We ran HSE06+D3(BJ) on 2H-MoSe2 and found that its theoretical width of the largest electronic gap close to E_F is 1.379 eV and its theoretical ε(lowest unoccupied) − ε(highest occupied) is 1.379 eV. Measurements on MoSe2 (P63/mmc) find a band gap of 1.11 eV. We ran PET-OMat-S (machine-learned potential) on hexagonal TiAuAl (P-6m2) (remark: without LO-TO splitting) and found that its highest phonon wavenumber at q = 0 (without LO–TO splitting) is 328 cm^-1. When rhombohedral Fe3Pt(0001) (R-3m) (4.3 Å film) is calculated with r2SCAN, the net magnetic moment μ is 2.38 Bohr magnetons per atom. We ran r2SCAN on In substituting for Al in Ag4Zn2Al (Cmmm) (1 in 4) and found that its ΔE_sub is 0.25 eV.